Simulation summary

CaHgPb intermetallic (P6_3mc, No. 186) / r²SCAN / volume 27.9 Å³/atom; vs expt.: CaHgPb (P63/mmc): volume = 25.62 Å³/atom (diffraction)
lithium iridium boride Li2Ir6B (Fm-3m, No. 225) / r²SCAN / energy of formation -0.09 eV/atom